Computed values

Compound; Symmetry; Case; experimental value; Theory; Remark; Calculated band gap [eV]
TiNb2Si2C5; R3m; on the lattice of HfNb2Si2C5; -; HISS; -; 0.00
rhombohedral LaAlO3; R-3c; +2.4% biaxial strain in the (10-10) plane, other dimensions held; unstrained LaAlO3 (R-3c): band gap = 5.6 eV (single crystal, optical measurement); B3LYP; -; 5.78
RuCo₃Al₄; #123; -; -; HSE06; -; 0.00
MoSSe; #8; -; MoSSe (P3m1): optical gap = 1.68 eV (film, 1 layer, photoluminescence); r2SCAN+rVV10; -; 0.96
NaScCdH6; P-6; -; -; r²SCAN; -; 2.56
Na₂YBiTe₄; #10; +1% equibiaxial strain in (100); -; evGW@r2SCAN; -; 2.15
WCu4; I4/mmm; -; -; PBEsol+SOC; -; 0.00
YPdAs; F-43m; -; -; evGW0@r2SCAN; -; 0.70
Ca₂C₃; #12; -; -; r2SCAN+rVV10; -; 1.30
NiRh₂; #71; -; -; SCAN+rVV10; -; 0.00
Sn₇C; #215; -; -; HSEsol; -; 0.00
Sr₂MnHgO₂Se₂; #8; -; -; HSEsol; -; 1.88
RhSn₂; #140; -; band gap = 0 eV (C16, a metal, no gap); TM; -; 0.00
RbBa₂AgBr₆; #146; -; -; HSE06; -; 4.52
Nb₃Mo₄; #166; -; -; r²SCAN; -; 0.00
barium fluorozirconate; #67; -1.5% equibiaxial strain in (001); -; evGW@r2SCAN; -; 11.96
Cd₃Mg₄S₆Se; #160; -; -; optB88-vdW; -; 1.88
AgTl₂AsS₂; #119; P = 1 GPa; -; B1WC; doubtful: the k-mesh, or the interpolation on it, may be too coarse; 0.27
Zr₂Zn₃Ga; #25; -; -; BLYP; -; 0.00
ZnV₂Ga₄; #139; constrained to the MgV₂Ga₄ lattice; -; PBEsol; -; 0.00
SrCa₅O₆; #12; biaxially strained by -1.5% in the (001) plane, cell otherwise fixed; -; GW (G₀W₀@PBEsol); -; 5.65
Ga₆N₂P₃As; #156; +3% equibiaxial strain in (0001); -; HSE06; -; 0.00
As4S3O; P1; +3% biaxial strain in the (001) plane; -; LDA; -; 0.00
BaSr₅Zr₆O₁₈; #187; -; -; TASK; -; 4.68
Ba2CaPbTe4; P2/m; -; -; HSE06; -; 2.56
Mg2BeHgZn2Te6; C2; +6.75% shear strain between [100] and [010]; -; DD-r2SCANH; -; 2.12
Ga₂AlPAs₂; #8; -; -; TASK; -; 2.27
Ti₂NbC; #12; -; -; MS-B86bl; -; 0.00
MgAs₂; #98; +3.6% shear deformation between [110] and [001]; -; r²SCAN; -; 1.16
Nb₂AsP; #160; -; -; r²SCAN; -; 0.00
CdHg₅Se₂Te₄; #8; -; -; HSE06; -; 0.00
CaAl2O4; P21/m; -; -; vdW-DF; -; 5.01